Compound, Space group, Theory, Result, measured
La₃Cu₂AgIn₃, "P6̄2m, hexagonal", r2SCAN, interband ε_2 at 3 eV 11; interband ε_2 at 5 eV 6.3, -
RhPd₆Cu, "P4/mmm, tetragonal", r2SCAN, unscreened free-electron (Drude) plasma energy 5.09 eV; lowest principal unscreened plasma frequency 4.29 eV; lowest volume plasmon energy E_p 7.81 eV; plasmonic figure of merit −ε′/ε″ at 633 nm 0.81; α_s (opaque sample) 25 %; luminous transmittance T_lum for a 10 nm thin film 20 %, -
Rb₂SrCl₆, "C2/m, monoclinic", r2SCAN+rVV10, unsigned quadrupole coupling constant (QCC) of Sr 44.7 MHz; Sr NQR frequency ν_NQR (highest line) 7.05 MHz, -
ScZr₂NiCu₂Ga₃, "Amm2, orthorhombic", r2SCAN, unscreened free-electron (Drude) plasma energy 2.90 eV; lowest principal unscreened plasma frequency 2.19 eV; lowest volume plasmon energy E_p 15.25 eV; α_s (opaque sample) 45 %; luminous transmittance T_lum for a 10 nm thin film 23 %; hyperbolic bandwidth 0.00 eV, -
ordered K₀.₅Li₀.₅BeAs, "P3̄m1, trigonal", r2SCAN, hole effective mass in the ab plane 0.36 m0; hole effective mass along the c axis 12 m0, -
scheelite scandium vanadate, -, GW (G0W0 from r2SCAN), calculated band gap 4.11 eV, "ScVO4 (I41/amd): optical gap 3.49 eV (77 K, lowest band of the luminescence excitation spectrum)"
Ca2AgTeO6, P1, r2SCAN, hole effective mass m_h* at 12° to the [11̄0] axis 8.4 m0; hole effective mass m_h* at 17° to the [110] axis 11 m0, -
HfV6Ga6, Immm, r2SCAN, ρλ along the worst axis 30.1 ×10⁻¹⁶ Ω m²; spin polarization of the current -8 %, -
TaCr₂, "P6₃/mmc, hexagonal", r2SCAN, 5d orbital population per Ta atom (occupied states) 3.9; centroid of the occupied Ta 5d PDOS (E_F = 0) -2.47 eV; 3d orbital population per Cr atom (occupied states) 5.2; centroid of the occupied Cr 3d PDOS (E_F = 0) -2.13 eV, -
ScIrAs, P-62m, r2SCAN, position of the reflectivity dip 500 nm; reflectance at the dip 41 %, -
Ba2Y2CuPtO8, Pnma, r2SCAN+U, average partial charge on barium by Bader partitioning 1.58 e; average partial charge on yttrium by Bader partitioning 2.19 e; average partial charge on copper by Bader partitioning 1.17 e; average partial charge on platinum by Bader partitioning 1.49 e; average partial charge on oxygen by Bader partitioning -1.28 e, -
Li₅MnOF₅, "P6̄m2, hexagonal", r2SCAN+U, cell volume per atom 10.3 Å³/atom, -